First-principles data

| formula | symmetry | system | theory | calculated direct band gap [eV] | measured |
|---|---|---|---|---|---|
| 3C-carborundum | - | -2% (111) biaxial strain | GW (G0W0 from PBE) | 5.468 | unstrained SiC (3C, F-43m): smallest direct gap = 6.0 eV (298 K) |
| Ba1 Ca1 Hf2 O6 | P4/mmm, tetragonal | - | PBE0 | 6.261 | - |
| Ga1 In1 S2 | P-6m2, hexagonal | using the InGaSe2 cell parameters | PBE+D3(BJ) | 0.575 | - |
| Li7 O6 Sb1 | R3, rhombohedral | +3.6% [1-100]/[11-20] shear strain | HSE06@PBE | 5.589 | - |
| Ga1 In1 O6 Sc2 | P-3m1, trigonal | -1.5% uniaxial deformation along [0001] | r²SCAN | 2.502 | - |
| Al3 In1 O6 | R-3, rhombohedral | - | GW (G0W0 from PBE) | 6.115 | - |
| tetragonal scheelite NaO4I | - | +3% (001) biaxial strain | GW (G0W0 from PBE) | 4.450 | - |
| Pb2ZrTiO6 | R3m | - | RPBE | 2.808 | - |
| Al1 As3 Ga2 | Imm2, orthorhombic | +2% uniaxial deformation along [010] | r²SCAN | 1.246 | - |
| MgPb2O3 | P4mm | - | rev-vdW-DF2 | 1.935 | - |
| anti-Ruddlesden-Popper Ca4Sb2O | - | -0.8% (001) biaxial strain | HSE06@PBE | 1.982 | - |
| Sn3SSe5 | P3m1 | -1% biaxial strain in the (0001) plane | PBE+D3(BJ) | 0.782 | unstrained Sn3SSe5 (alloy, P-3m1): optical gap = 1.41 eV (300 K, piezoreflectance) |
| B3 In1 P4 | P-43m, cubic | using the GaB3P4 cell parameters | PBE0 | 1.158 | - |
| As4 B1 Ga1 In2 | I-4, tetragonal | - | HSE06@PBE | 1.138 | - |
| antifluorite disodium telluride | - | +1.6% uniaxial deformation along [111] | GGA-PBE | 1.975 | - |
| K1 O6 Y1 Zr2 | Amm2, orthorhombic | - | GGA-PBE | 4.161 | - |